## CsI3(001) slab [No. 62], slab thickness = 5.2 Å
HSE06 results
electron affinity: 3.82 eV

## WSeTe, nanosheet
HSE06@PBE results
remark: doubtful
electron affinity: 3.60 eV

## Ga4AlPAs4(100) slab [No. 119], slab thickness = 8.0 Å
PBE+D3 results
electron affinity: 3.83 eV

## GeSb2STe3 [No. 160], nanosheet, 1-layer-thick film
r²SCAN+rVV10 results
remark: doubtful
electron affinity: 4.93 eV

## zinc blende ZnS(110) slab [No. 216], slab thickness = 3.9 Å
PBE results
electron affinity: 3.32 eV
observed: electron affinity = 3.8 eV ((110) face, photoemission ionisation energy minus band gap)

## GeSb2Te4, nanosheet
MS2 results
electron affinity: 4.12 eV

## CdS [P63/mmc], (11-20) surface, 11.5 Å film
HSEsol results
electron affinity: 4.57 eV
observed: CdS (P63mc): electron affinity = 4.8 eV (single crystal, photoemission)

## BaTe, (110) slab, ~10 Å thick
HSE06@PBE results
electron affinity: 2.23 eV

## SnGe2N4(010) slab [No. 11], slab thickness = 6.4 Å
PBEsol results
electron affinity: 5.36 eV

## ZrHf3O8 [Cmmm], (100) surface, 6.8 Å film
r²SCAN+D3(BJ)-ATM results
electron affinity: 3.18 eV

## ZrSeTe [No. 160], nanosheet, 3 monolayers
rSCAN results
electron affinity: 5.34 eV

## HfZrN2Cl2, substitutional indium on the zirconium site (InZr) in a sheet, 1-in-4 replacement
PBEsol results
remark: doubtful
electron affinity: 6.35 eV

## CdHg2Te3(010) slab [No. 44], slab thickness = 6.9 Å
PBEsol results
electron affinity: 4.06 eV

## AlNbO4(010) slab [No. 60], slab thickness = 11.3 Å
PBEsol results
electron affinity: 4.09 eV

## GeSi2N4(010) slab [No. 11], slab thickness = 4.4 Å
LDA results
electron affinity: 5.47 eV

## carobbiite (KF), (001) surface, slab thickness = 10.6 Å
LDA results
electron affinity: 0.96 eV

## MoO3-II [P21/m], sheet, 2 layers
rev-vdW-DF2 results
electron affinity: 6.99 eV
observed: MoO3 (Pnma): electron affinity = 6.4 eV

## AlPN2 [No. 12], nanosheet, 2 monolayers
PBE0@PBE results
electron affinity: 3.38 eV

## Pb2SSe [R-3m], (11-20) surface, 8.5 Å film
LAK results
electron affinity: 3.18 eV

## GeSb2S2Te2 [R3m], sheet, 1 layer
HSE06 results
remark: doubtful
electron affinity: 3.68 eV

## Al2AsBi(11-20) slab [No. 156], slab thickness = 12.8 Å
PBE results
electron affinity: 3.76 eV

## alpha-quartz GeO2(0001) slab [No. 154], slab thickness = 9.6 Å
HSE06 results
electron affinity: 4.48 eV

## SnSiO4(010) slab [No. 7], slab thickness = 5.3 Å
HSE06@PBE results
electron affinity: 5.11 eV

## rutile TiO2(100) slab [No. 136], slab thickness = 13.9 Å
WC results
electron affinity: 5.35 eV
observed: TiO2 (rutile, P42/mnm): electron affinity = 4 eV